Computed values

Q: What does r2SCAN+rVV10 give for Ba₆IrO₂ [C2/c]?
A: The volume per atom is 42.6 Å³/atom.

When LuTe (Fm-3m) is measured, the volume is 26.48 Å³/atom (diffraction).
Task: estimate the r2SCAN+rVV10 result for rock-salt LuTe [Fm-3m].
Answer: volume per atom 27.1 Å³/atom

Q: What does vdW-DF3-opt2 give for Ta2NbSe2S4 [Cm]?
A: The volume per atom is 20.1 Å³/atom.

Task: estimate the DFT (r2SCAN) result for Ba3OsN3 [P63/m].
Answer: volume per atom 23.2 Å³/atom